Computed values

Calculations on PdCuIn$_4$ (I422, No. 97) with PBEsol (remark: without LO-TO splitting) yield a top zone-centre optical mode of 200 cm^-1.

With r2SCAN, we obtain for Mo$_3$WO$_{12}$ (Cm, No. 8) (-2.4% biaxial strain parallel to (001)) a volume of 13.9 Å3/atom.

With PBEsol, we obtain for Ta$_2$Nb$_3$TiC$_6$ (P3m1, No. 156) a N(E) within ~0.4 eV of E$_F$ of 0.332 states/eV per atom, a G$_{Hill}$ of 218.4 GPa, a VRH-averaged elastic modulus E of 533.0 GPa, a C$_{11}$ of 597.4 GPa, a C$_{12}$ of 163.8 GPa and a C$_{13}$ of 195.1 GPa.

With vdW-DF2, we obtain for In3AlAs3Sb (R3m) an E$_{form}$ of -0.24 eV/atom.

Calculations on Ti$_2$MoGe$_2$Si$_4$ (C222, No. 21) with MACE-MPA-0 (machine-learned potential) yield a volume of 14.5 Å3/atom.

Calculations on NbW2C (Cmcm) with HSE06 yield a volume of 13.3 Å3/atom.

Calculations on Na$_4$SrP$_2$ (R-3m, No. 166) with PET-MAD-S 1.6 (machine-learned potential) yield a C$_{44}$ of 12.43 GPa, an isotropic Poisson ratio (VRH) of 0.305, a speed of sound (longitudinal, polycrystalline) of 4.653 km/s, a shear sound speed (polycrystalline) of 2.466 km/s and a Debye temperature from elastic wave velocities of 285.4 K.

Calculations on Sc$_2$SeS (R3m, No. 160) with HSE06 yield an E$_{form}$ of -1.94 eV/atom.

With HSE06, we obtain for BeAgAuGeO$_4$ (I-4, No. 82) (remark: doubtful: the cell and its end members may not have kept one structure) an energy relative to the composition-weighted average of BeAg$_2$GeO$_4$ and BeAu$_2$GeO$_4$ in their I-4 forms of -4.207 meV atom⁻¹.

With PBEsol, we obtain for YbMn$_2$Sb$_2$ (P-3m1, No. 164) (remark: doubtful) a volume of 23.2 Å3/atom. Measurements on it find a volume of 26.35 Å³/atom (diffraction).

With AM05, we obtain for Cs$_2$VI$_3$F (Immm, No. 71) a N(E) within ~0.2 eV of E$_F$ of 0.419 states/eV per atom, a spin polarisation near the Fermi level of 100 % and a max. atomic spin moment m$_s$ of 2.901 μ_B.

Calculations on Fe2Ga2Ge (P-3m1) with r2SCAN (remark: not the ground state) yield a theoretical density of 7.235 g/cm³, a nearest-neighbor distance averaged over all atoms of 2.449 Å, a lattice constant a of 4.149 Å, a cell parameter along the c axis of 4.985 Å and a mean distance between the iron site and the 11 closest atoms of 2.592 Å.

With HSE06, we obtain for K2Na2SSe (P4mm) a strong optical absorption onset E$_{onset}$ at 10 μm⁻¹ of 4.294 eV, a reflectivity at 589 nm of 10.10 %, a 589 nm refractive index of 1.932, an imaginary refractive index (589 nm) of 0.000, a 193 nm refractive index of 1.806 and an imaginary refractive index (193 nm) of 1.341.

Calculations on VGe (P2$_1$3, No. 198) with HSE06 yield a theoretical electronic band gap of 0.00 eV.

Calculations on NbAl (Cmcm, No. 63) with r2SCAN yield an electron-phonon coupling parameter of 0.247 and an average distance an electron travels between collisions at 300 K of 11.42 nm.

Calculations on V2Ru (C2/m) with PBEsol yield a lattice constant a of 4.167 Å, a b of 4.171 Å, a cell parameter along the c axis of 4.935 Å, a theoretical density of 8.664 g/cm³, a nearest-neighbor distance averaged over all atoms of 2.547 Å and an average distance between V and its 8 nearest neighbours of 2.556 Å.

With PBEsol, we obtain for Na$_2$TlBiI$_4$Br$_2$ (P1, No. 1) an E$_{form}$ of -1.04 eV/atom.

With r2SCAN, we obtain for alpha-Zr$_2$N$_2$S an E$_{form}$ of -2.02 eV/atom.

With r2SCAN, we obtain for ScIn$_2$AlN$_4$ (Pmm2, No. 25) an E$_{form}$ of -0.74 eV/atom.

Calculations on MnZn$_{12}$ (Im-3, No. 204) (at the lattice parameters of MnAl$_{12}$) with AM05 yield a N(E) within ~0.4 eV of E$_F$ of 0.424 states/eV per atom, a spin polarisation near the Fermi level of -12.58 % and a max. atomic spin moment m$_s$ of 2.906 μ_B.

Calculations on SrAgO$_2$ (C2/m, No. 12) with PBEsol (remark: without LO-TO splitting) yield a top zone-centre optical mode of 525 cm^-1.

With r2SCAN, we obtain for Cu$_2$HgGeSTe$_2$Se (Cm, No. 8) a volume of 25.0 Å3/atom.

Calculations on Zn$_2$Ge$_2$P$_3$Bi (C2, No. 5) with r2SCAN yield a volume of 22.3 Å3/atom.

Calculations on ZrPtZn$_2$ (Cmcm, No. 63) with SOGGA yield an E$_{form}$ of -0.63 eV/atom.